Calculated properties

compound  space group  case  method  remark  result  experiment
As2S3  No. 2  +1% isotropic strain within the (001) plane  GLLB-SC  -  calculated minimum direct band gap 3.444 eV  unstrained As2S3 (phase not stated): smallest direct gap = 2.9 eV (single crystal, optical absorption and reflectivity)
Cu6SnMoS8  F-43m  at 6 GPa  HSE06  -  calculated energy band gap 1.67 eV  -
Hf5TaVC3  P3m1  at 4.5 GPa  r2SCAN  -  electronic DOS in a window of about ±0.2 eV centered on the Fermi energy 0.393 states/eV per atom; spin polarization around the Fermi energy 17.21 %; maximum local spin moment 1.981 μ_B  -
ZnSiSe  No. 156  same cell size and shape as ZnGeSe  LDA  -  electronic DOS in a window of about ±0.2 eV centered on the Fermi energy 0.321 states/eV per atom; mean Fermi velocity ⟨vF⟩ 8.453 10⁵ m/s  -
TaRuPd4  No. 216  -  SevenNet-0 (machine-learned potential)  -  volume per atom 16.0 Å3/atom  -
Hg3Zn5S6Se2  P3m1  -  r2SCAN  -  calculated energy band gap 0.21 eV  -
C13H10N4O5  No. 5  under 0.5 GPa pressure  r2SCAN+D3(BJ)  -  volume per atom 9.2 Å3/atom  C13H10N4O5 (C2) at ambient pressure: volume = 9.89 Å³/atom (120 K, diffraction)
MgHgZn2S4  I-42m  -  PBEsol  -  volume per atom 21.4 Å3/atom  -
SnGe4Te5  No. 8  uniaxial ε_[100] = +2%, ε⊥ = 0  PBEsol  -  direction-averaged hole mass mh (harmonic mean) 0.086 m_e; energy difference ΔE with respect to the unstrained lattice 2.049 meV atom⁻¹; uniaxial stress σ (positive in tension) 1.197 GPa  -
FeCo3Ge  No. 63  -  PBEsol  -  polycrystalline longitudinal sound velocity 6.084 km s⁻¹; aggregate shear-wave velocity VS 3.128 km s⁻¹; Debye temperature ΘD from the average sound velocity 468.1 K  -
GeSiO4  P1  -  PBEsol  -  E_rel (reference: Cm ordering, 75% unlike pairs) 1.922 meV atom⁻¹  -
Cr2NiAu  No. 123  +2.4% axial strain in the [110] direction  PBEsol  -  volume per atom 13.0 Å3/atom  -
Y4N2STeSe  No. 1  -  HSE06  -  unit cell dimension a 13.52 angstrom; b lattice parameter 3.952 angstrom; lattice constant c 10.28 angstrom; calculated density 4.989 g cm⁻³; mean NN distance 2.404 angstrom  -
Ni2AuCuIn8  No. 89  strained +0.75% in shear between [001] and [110]  r2SCAN  -  electronic DOS in a window of about ±0.4 eV centered on the Fermi energy 0.406 states/eV per atom; energy difference ΔE with respect to the unstrained lattice 0.037 meV atom⁻¹; shear stress 0.080 GPa  -
ScGaTa2O8  No. 8  -  HSE06  -  mean bond length between the Sc site and its 6 nearest neighbours 2.092 angstrom  -
Ge9Si  No. 82  -  PET-OMAD-S (machine-learned potential)  -  ΔEf 0.00 eV atom⁻¹  -
ZnPb3Se2Te2  No. 160  -  HSE06  -  ΔEf -0.47 eV atom⁻¹  -
MnFe5CoNi  No. 71  -1.5% isotropic strain within the (001) plane  MEAM (force field)  -  energy difference ΔE with respect to the unstrained lattice 2.053 meV atom⁻¹; ⟨σ∥⟩ (tension positive) -1.743 GPa  -
Cs2InSb  P21/m  -0.5% uniaxial strain along [010]  RS-DDH  -  calculated minimum direct band gap 0.968 eV  -
Ti8AgPdZn2  No. 139  +0.5% axial strain in the [001] direction  r2SCAN  -  electronic DOS in a window of about ±0.4 eV centered on the Fermi energy 0.675 states/eV per atom; energy difference ΔE with respect to the unstrained lattice 0.060 meV atom⁻¹; uniaxial stress σ (positive in tension) 0.295 GPa  -
Ba2SrPbTe4  P2/m  -  HSE06  -  calculated energy band gap 2.63 eV  -
TiAu4  No. 87  -2% isotropic strain within the (001) plane  LDA  doubtful: the average over energy may be far from the value at the Fermi level itself, and can even change the other way  electronic DOS in a window of about ±0.2 eV centered on the Fermi energy 0.687 states/eV per atom  -
HfPd7  Fm-3m  at 3 GPa  PET-OMat-S (machine-learned potential)  -  volume per atom 15.4 Å3/atom  -
CsCrSO6  No. 149  same cell size and shape as CsMoSO6  LDA  -  magnetization M 0.11 μ_B/atom  -
SiTe  Cmc21  +1.5% uniaxial strain along [001], other dimensions held  LDA  -  calculated energy band gap 0.23 eV  unstrained SiTe (amorphous): optical gap = 1.24 eV (mobility edge to mobility edge transition, pump-probe reflectivity)
GaAlNBi  No. 31  +2.4% isotropic strain within the (010) plane  r2SCAN+D3(BJ)  doubtful  energy difference ΔE with respect to the unstrained lattice 11.20 meV atom⁻¹  -
PdS2O5  No. 15  +2.4% isotropic strain within the (010) plane  HSE06  -  calculated minimum direct band gap 2.512 eV  -
Ti3NbCoAl5  No. 99  -2% axial strain in the [001] direction  r2SCAN  -  volume per atom 15.1 Å3/atom  -
W  No. 227  -  r2SCAN  -  unit cell dimension a 7.359 angstrom; calculated density 18.38 g cm⁻³; mean NN distance 2.752 angstrom; min. W–1NN distance 2.602 angstrom; d_max from W to its first coordination shell 3.187 angstrom  W (bcc, Im-3m): density = 19.3 g/cm³ (wire)
InCuBi2O2S2  No. 115  -  SG4  -  electronic DOS in a window of about ±0.2 eV centered on the Fermi energy 0.310 states/eV per atom  -
TiMoAlC  P-3m1  -  PET-OMat-S (machine-learned potential)  -  lowest optical phonon frequency at Γ (imaginary shown as negative) 88.14 cm⁻¹  -
LaAsO4  I41/a  -  HSE06  -  calculated energy band gap 6.35 eV  -